First-principles data

rhombohedral ordered Mg₀.₆Hg₀.₄Se₀.₂Te₀.₈ (R3m), +1% equibiaxial strain in (0001) by DFT-PBEsol -> calculated smallest direct gap 0.358 eV
monoclinic MnIrO₄ (P2/m) by HSE06+D3(BJ) (remark: doubtful) -> largest spin moment on one atom 3.259 μB
cubic ReSTe (F4̄3m), uniaxially strained by +1.5% along [110] by PET-OMAD-S (machine-learned potential) -> energy relative to the unstrained cell 1.666 meV/atom, uniaxial stress, positive in tension 1.693 GPa
V3NbAl2N2 (P3m1) by DFT-PBEsol -> volume 12.0 Å³/atom
B-Ta₂O₅, +2% equibiaxial strain in (100) by DFT-PBEsol -> volume 12.4 Å³/atom [measured: unstrained Ta2O5 (Pmmm): volume = 12.73 Å³/atom (diffraction)]
rhombohedral GaTlF₆ (R3̄) by DFT-HSE06 -> electron effective mass 0.55 m_e
rhombohedral Sr₂RhAl (R3m) by DFT-PBEsol -> elastic constant C13 11.58 GPa, elastic constant C33 29.90 GPa, elastic constant C44 5.03 GPa, Poisson's ratio (Hill average) 0.358, longitudinal speed of sound in a polycrystal 3.112 km/s, transverse speed of sound in a polycrystal 1.462 km/s
orthorhombic ordered PbSn₂Zn₀.₅Cd₀.₅Te₄ (Fmmm) by SOGGA -> formation energy -0.27 eV/atom
tetragonal La₃ZnN (P4/mmm) by DFT-r2SCAN -> formation energy -0.78 eV/atom
TiNbW2Al12 (Pmmm), +1.5% uniaxial strain along [100] by PET-OMAD-S (machine-learned potential) -> volume 15.3 Å³/atom
hexagonal MnMoP₂ (P6₃/mmc) by DFT-r2SCAN (remark: doubtful) -> bulk modulus 150 GPa
CuGaSb (I4mm) by rVV10 -> formation energy 0.19 eV/atom
monoclinic Ge₂H₁₂Ga₂N₂ (P2₁/c) by r2SCAN+rVV10 -> hole mass (harmonic mean over directions) 1.364 m_e
monoclinic C₂₂H₁₆N₂ (P2₁/c) by vdW-DF -> calculated smallest direct gap 2.234 eV
tetragonal NiTaF₆ (P4/mmm), P4/mmm-ordered, unlike-pair fraction 33% by DFT-HSE06 -> largest spin moment on one atom 1.821 μB
tetragonal Sc₂FeGa₄Sn₂ (I4/mmm), +0.75% equibiaxial strain in (001) by DFT (LDA) -> volume 18.0 Å³/atom
monoclinic C₂H₅N₃S₃ (Cc) by rVV10 (remark: doubtful) -> electron effective mass 4.00 m_e
tetragonal RuNi₃Al₄ (P4/mmm) by TM -> density of states within about 0.2 eV of the Fermi level 0.458 states/eV per atom
cubic ZrNbMnFe (F4̄3m) by DFT-PBEsol -> elastic constant C44 51.62 GPa, Poisson's ratio (Hill average) 0.335, longitudinal speed of sound in a polycrystal 6.030 km/s, transverse speed of sound in a polycrystal 3.006 km/s, elastic Debye temperature 411.3 K
monoclinic La₆In₃PSe₂ (C2/m) by DFT-PBEsol -> elastic Debye temperature 212.6 K
CF2OS (P21/c), -0.75% biaxial strain in the (010) plane by r2SCAN+D3(BJ) (remark: doubtful) -> hole mass (harmonic mean over directions) 3.397 m_e
orthorhombic V₂C (Pnma) by SevenNet-l3i5 (machine-learned potential) -> bulk modulus 237 GPa
trigonal W₂TaS₂Se₂Te₂ (P3m1) by DFT (LDA) -> calculated band gap 0.00 eV
orthorhombic MgLi₅Mn₃Ni₃ (Imm2) by DFT-HSE06 -> calculated band gap 0.00 eV
C4Cl4S3 (P-1), +0.75% biaxial strain in the (001) plane by MACE-MPA-0+D3(BJ) (machine-learned potential) (remark: doubtful: it relaxed to a cell whose proportions differ from the given one's by over 8%) -> energy relative to the unstrained cell 0.117 meV/atom, mean in-plane stress, positive in tension 0.085 GPa
rhombohedral Fe₂Co₂Pd₃ (R3m), +1.6% equibiaxial strain in (0001) by DFT-r2SCAN -> magnetic moment 1.54 μB/atom
orthorhombic ordered Ge₀.₅Si₃.₅C (Imm2), strained +1.5% in shear between [010] and [001] by DFT-r2SCAN -> mean distance to the nearest neighbour 2.081 Å, shortest distance from Ge to its first shell of neighbours 2.306 Å, longest distance from Ge to its first shell of neighbours 2.328 Å
orthorhombic perovskite ScVO₃, uniaxially strained by +1% along [010] by r2SCAN+D3(BJ)-ATM -> magnetic moment 0.40 μB/atom
trigonal TiW₃CN₃ (P3m1) by optB88-vdW -> density of states within about 0.2 eV of the Fermi level 0.439 states/eV per atom
Y2AgGe6 (Amm2) by SevenNet-l3i5 (machine-learned potential) (remark: without LO-TO splitting) -> highest zone-center phonon 221 cm-1
hexagonal InAlS₃ (P6₃/mmc), +2% equibiaxial strain in (101̄0) by DFT-r2SCAN -> calculated band gap 1.64 eV
tetragonal TiGeO₄ (I4̄) by DFT-HSE06 -> density 2.384 g/cm³, lattice constant c 8.094 Å, mean distance from the Ti site to its 4 nearest neighbours 1.794 Å